Computed values

The (110) surface of ZrTi3VN5 in I4mm (6.5 Å film) was studied in DFT (r2SCAN) (remark: doubtful: it includes the strain energy of another functional's geometry), where its γ_surf equals 1.40 J/m^2.
Substitutional gold on the thallium site in Zr3Tl in Pm-3n (1 out of 8) was studied in PET-OMAD-S (machine-learned potential), where its substitution energy equals -0.99 eV.
Within DFT-PBE, a neutral cadmium vacancy (5-fold site) in Cd3SiO5 (tricadmium silicate) in P4/nmm (cell size N_atoms = 36) is found to have a net spin magnetisation per cell of 1.926 Bohr magnetons and a maximum local spin moment of 0.501 Bohr magnetons.
A two-dimensional structure of 2H-tungsten ditelluride (2 ML) was studied in rev-vdW-DF2, where its cleaving energy equals 0.38 J/m^2.
Within DFT-PBEsol, ordered Sn0.5Ge0.5F2 in C222_1 is found to have an electron effective mass of 0.79 m₀.
The (001) surface of FeRu in Fd-3m (5.5 Å film) was studied in r2SCAN+rVV10 (remark: not the ground state), where its density of states within about 0.2 eV of the Fermi energy equals 1.172 states/eV per atom, its spin polarisation in the vicinity of the Fermi level equals 9.81 % and its maximum local spin moment equals 3.067 Bohr magnetons.
The (11-20) face of Zn2AsI in P3m1 (4.2 Å thick film) was studied in HSE06@PBE, where its IP equals 6.21 eV.
Within vdW-DF2, the (100) surface of Ni2GaAs in Pmn21 (10.4 Å film) is found to have a calculated bandgap energy of 0.00 eV.
Within DFT (LDA), Y2BiO2 in I4/mmm (remark: doubtful) is found to have a density of states within about 0.2 eV of the Fermi energy of 0.119 states/eV per atom.
Within hybrid DFT (HSE06), a sheet of BN is found to have a calculated bandgap energy of 5.63 eV.
A neutral Te interstitial in Cd5SeTe4 in Cm (30-atom cell) was studied in PW91, where its calculated largest energy gap near the Fermi level equals 0.709 eV and its calculated highest occupied to lowest unoccupied eigenvalue gap equals 0.709 eV. Experimentally, undoped Cd5SeTe4 (alloy, F-43m) has a band gap of 1.43 eV (photoluminescence).
Within PET-OMAD-S (machine-learned potential), a neutral tellurium-on-mercury antisite defect in ordered Hg0.5Zn0.5Te in P3m1 (36-atom cell, chemical potentials of the pure elements) is found to have a formation energy E_f of 1.80 eV.